| compound | symmetry | functional | mean atomic volume [Å³ per atom] | experimental value |
|---|---|---|---|---|
| CoPtCu2Au7O2 | P3m1 | r2SCAN+rVV10 | 14 | - |
| Zn(OH)F | Pnma | r2SCAN+rVV10 | 9 | volume = 9.38 Å³/atom (diffraction) |
| Ca2Cu2P2H | P-6m2 | r²SCAN | 16 | - |
| Nb3N4 | P6_3/m | r²SCAN | 13 | - |
| SbTe3 | R-3m | r2SCAN+rVV10 | 33 | - |
| SrCdO2 | P3_121 | r²SCAN | 18 | - |
| Cs2AcIO6 | Fm-3m | HSE | 17 | - |
| RbTaO2(OH)2 | Ama2 | r²SCAN | 11 | - |
| Cu5AuI6 | C222 | optB86b-vdW | 27 | - |
| Rb3GeO3 | C2/m | r²SCAN | 21 | - |
| Ag2Al | Pnma | r²SCAN | 17 | - |
| Ra2ZrTe4 | I4/mmm | r2SCAN+rVV10 | 40 | - |
| KYAs2O7 | C2 | r2SCAN+rVV10 | 15 | - |
| TlBi3O4Br2 | Amm2 | r²SCAN | 21 | - |
| HfTa15O35 | Amm2 | GGA-PBEsol | 13 | - |
| PbGeBr2Cl2 | Pm | optB86b-vdW | 29 | - |
| anatase-type ZrO2 | - | r²SCAN | 14 | ZrO2 (P21/c): volume = 11.74 Å³/atom (diffraction) |
| PtTl | P6/mmm | r2SCAN+rVV10 | 22 | - |
| Ba3SrSn3Si | Amm2 | r²SCAN | 37 | - |
| Ba2ZnSi2O7 | C2/c | r2SCAN+rVV10 | 15 | volume = 14.81 Å³/atom (293 K, diffraction) |
| K2GeCl6 | I4/m | r2SCAN+rVV10 | 25 | - |
| ScRuSb | F-43m | GGA-PBEsol | 20 | - |
| IrCuBe2 | Fm-3m | GGA-PBEsol | 10 | - |
| Sr3As11P3 | P2_1 | r2SCAN+rVV10 | 25 | - |
| BaCdP2O7 | P-1 | r2SCAN+rVV10 | 13 | volume = 13.45 Å³/atom (diffraction) |
| ZrNiBe4 | P-6m2 | GGA-PBEsol | 11 | - |
| hexagonal KLiSO4 | - | r²SCAN | 14 | volume = 14.12 Å³/atom (diffraction) |
| Ti2NbZnC | P4/mmm | GGA-PBE | 15 | - |
| TaICl6 | C2 | rev-vdW-DF2 | 30 | - |
| SrAlGeH | P3m1 | r²SCAN | 19 | - |
| Ni5InGe | P4/mmm | r²SCAN | 13 | - |
| Li7Sr3Si2 | P-3m1 | r²SCAN | 28 | - |